First-principles data

Task: estimate the r²SCANh result for Pb2S4SnZn [Pm].
Answer: strong-absorption onset (α = 10 μm⁻¹) 2.932 eV, reflectivity at 589 nm 23.93 %, refractive index at a wavelength of 589 nm 2.915, optical extinction coefficient at a wavelength of 589 nm 0.000, refractive index at a wavelength of 193 nm 1.855 and optical extinction coefficient at a wavelength of 193 nm 2.157

Q: What does GW (G₀W₀@HSE06) give for H4Pb [C2/c] (external pressure of 2 GPa)?
A: The computed smallest direct gap is 6.094 eV.

Q: What does PBEsol+DMFT give for RuIn2 [P4/mmm]?
A: The largest long-lived d-shell local moment in the paramagnetic state is 0.078 Bohr magnetons, the maximum short-time (τ = 0) d-shell moment is 1.453 Bohr magnetons and the quasiparticle mass renormalization is 1.137.

Q: What does DFT (r2SCAN) give for Ba2BiInP [P21/m] (external pressure of 0.5 GPa)?
A: The a-axis length is 8.236 Å, the lattice constant b is 4.653 Å, the c lattice constant is 10.23 Å, the density is 5.689 g/cm³, the mean nearest-neighbour distance is 2.872 Å and the ⟨dNN⟩ (Bi site, 2-fold coordination) is 3.000 Å.

Q: What does MACE-MPA-0 (machine-learned potential) give for BaSSe2 [P-421m]?
A: The lowest Γ-point phonon frequency excluding acoustic modes (imaginary reported as negative) is 39.41 cm^-1.

Task: estimate the DFT (r2SCAN) result for Fr2TeCl6 [Fm-3m] (+2.4% biaxial strain in the (110) plane, other dimensions held) (remark: doubtful).
Answer: effective mass of electrons 0.77 m_0

Q: What does hybrid DFT (HSE06) give for AlB2Mn2 MAB phase (-1.2% (100) biaxial strain)?
A: The volume is 8.6 Å3/atom.
Experimentally, unstrained AlB2Mn2 (Cmmm) has a volume of 9.35 Å³/atom (diffraction).

Q: What does hybrid DFT (HSE06) give for CMgMoNb [P-3m1] (using the NbMoInC cell parameters)?
A: The computed E_gap is 0.00 eV.

Q: What does SG4 give for Ag2Cd2La [I4/mmm] (using the LaAg2Sn2 cell parameters)?
A: The density of states within about 0.2 eV of the Fermi energy is 0.739 states/eV per atom.

Q: What does r²SCAN+D3(BJ) give for BiCu [Pmma] (-2% (001) biaxial strain)?
A: The a-axis length is 5.010 Å, the lattice constant b is 4.122 Å, the c lattice constant is 8.079 Å, the density is 10.85 g/cm³, the mean nearest-neighbour distance is 2.624 Å and the minimum first-shell coordination distance d_min of Cu is 2.492 Å.
As measured, BiCu (orthorhombic, Co2InTb type, Pmma) has a = 5.189, b = 4.231, c = 7.867 Å (100 K, Pmma setting, synchrotron powder XRD, on the paper's own axes).

Task: estimate the HSE06+BSE result for B1 OSr (+3% (110) biaxial strain).
Answer: binding energy of the lowest zero-momentum exciton 0.441 eV, energy of the lowest optically active exciton 4.397 eV and real part of the complex refractive index at 589 nm with excitonic effects 2.075
Measurements on unstrained OSr (Fm-3m) find a refractive index of 1.87 (average index).

Q: What does DFT (r2SCAN) give for AgAl3CoNi [I4/mmm] (ordered, space group I4/mmm, 100% unlike pairs)?
A: The computed E_gap is 0.00 eV.

Q: What does PET-OMat-S (machine-learned potential) give for Au2InSc3 [P4/mmm]?
A: The ΔHf is -0.70 eV atom⁻¹.

Task: estimate the LAK result for andalusite (Al2O5Si) (+5.4% shear, axes [100] and [001]).
Answer: computed E_gap 5.50 eV
As measured, unstrained Al2O5Si (andalusite, Pnnm) has a band gap of 9.2 eV (300 K, normal-incidence specular reflectance).

Task: estimate the GAM result for LaMoN3 [P21/m] (-1% (001) biaxial strain).
Answer: effective mass of electrons 1.22 m_0

Task: estimate the PET-OMat-S (machine-learned potential) result for As3PRh4V4 [Pm].
Answer: modulus of rigidity (Hill average) 75.01 GPa, Hill-averaged Young's modulus 196.0 GPa, Poisson's ratio from the Hill-averaged bulk and shear moduli 0.306, longitudinal acoustic velocity (polycrystalline average) 5.636 km s⁻¹, transverse sound velocity vt of the polycrystalline aggregate 2.978 km s⁻¹ and Debye temperature from elastic wave velocities 408.8 K

Q: What does DFT-PBEsol give for Co2FeNPt [P4/mmm] (external pressure of 6 GPa)?
A: The relative change in volume ΔV/V0 is -2.183 %.

Task: estimate the PET-OMat-S (machine-learned potential) result for AuZnZr6 [Pm-3].
Answer: longitudinal acoustic velocity (polycrystalline average) 4.641 km s⁻¹, transverse sound velocity vt of the polycrystalline aggregate 2.546 km s⁻¹ and Debye temperature from elastic wave velocities 306.3 K

Q: What does rVV10 give for C2H6Hg2O6S2 [C2/c] (external pressure of 3 GPa) (remark: without LO-TO splitting)?
A: The highest-frequency Γ mode without LO–TO splitting is 3109 cm^-1.

Task: estimate the hybrid DFT (HSE06) result for cubic perovskite F3NiTl (-2% (110) biaxial strain).
Answer: density 7.789 g/cm³, mean nearest-neighbour distance 2.200 Å, minimum first-shell coordination distance d_min of Ni 2.018 Å, longest Ni–neighbour distance in the first coordination sphere 2.057 Å and strain perpendicular to the (110) plane 1.772 %

Task: estimate the DFT (r2SCAN) result for CoGeTi [P-62m] (+1.6% strain applied along the [0001] axis).
Answer: total magnetic moment per atom 0.14 Bohr magnetons per atom

Q: What does MS0 give for AuSbSn [P3m1]?
A: The ΔHf is -0.19 eV atom⁻¹.

Q: What does SOGGA give for Mo4TaTi [F-43m]?
A: The volume is 16.5 Å3/atom.

Q: What does DD-RSH-CAM give for GaO5SrTa [C2/c] (+1.5% strain applied along the [010] axis)?
A: The computed smallest direct gap is 6.548 eV.